Si by PBE -> cell volume per atom 20.4 Å3/atom; vs measured: volume = 20.02 Å³/atom (diffraction)
Ga2ScAlO6 (R3), R3 order with 75% unlike pairs by PBEsol -> cell volume per atom 9.8 Å3/atom
alpha-CsPbI$_3$ by MACE-MPA-0 (machine-learned potential) -> cell volume per atom 52.7 Å3/atom; vs measured: CsPbI3 (Pnma): volume = 44.51 Å³/atom (295 K, diffraction)
Sr$_2$TaSnO$_6$ (#225) by r2SCAN -> cell volume per atom 14.3 Å3/atom
zinc-blende InN, (001) plane strained biaxially by -1.6% by GFN1-xTB (tight binding) -> cell volume per atom 17.2 Å3/atom; vs measured: unstrained InN (P63mc): volume = 15.39 Å³/atom (diffraction)
MnCoSb4 (P2/m), -2% uniaxial strain along [100] by MACE-MPA-0 (machine-learned potential) -> cell volume per atom 21.3 Å3/atom
Hf$_2$TiWO$_8$ (#47), +1.6% [100] uniaxial strain by MACE-MPA-0 (machine-learned potential) -> cell volume per atom 12.3 Å3/atom
Rb$_2$NiF$_6$ (#225) by AM05 -> cell volume per atom 17.6 Å3/atom; vs measured: volume = 16.83 Å³/atom (diffraction)
PrAlSn (#109), (001) plane strained biaxially by +3% by PBE -> cell volume per atom 27.6 Å3/atom
TiSiC$_2$ (#186), (0001) plane strained biaxially by -1.5% by PET-MAD-S 1.6 (machine-learned potential) -> cell volume per atom 11.4 Å3/atom
GeSiO4 (C2), -1% uniaxial strain along [001] by PET-OMat-S (machine-learned potential) -> cell volume per atom 16.2 Å3/atom
Ti$_6$AlSiC$_4$ (#187) by PET-OMat-S (machine-learned potential) -> cell volume per atom 12.4 Å3/atom
WTaAg$_2$ (#44), under 3 GPa pressure by PBEsol -> cell volume per atom 16.7 Å3/atom
BaCaMg$_4$Sb$_4$ (#10) by rSCAN -> cell volume per atom 30.6 Å3/atom
alpha-GeS, (100) plane strained biaxially by -1.2% by rev-vdW-DF2 -> cell volume per atom 20.4 Å3/atom; vs measured: unstrained GeS (Pnma): volume = 20.48 Å³/atom (diffraction)
ZnS (P3m1) by Stillinger-Weber (force field) -> cell volume per atom 19.7 Å3/atom; vs measured: ZnS (4-layer polytype, P63mc): volume = 19.81 Å³/atom (diffraction)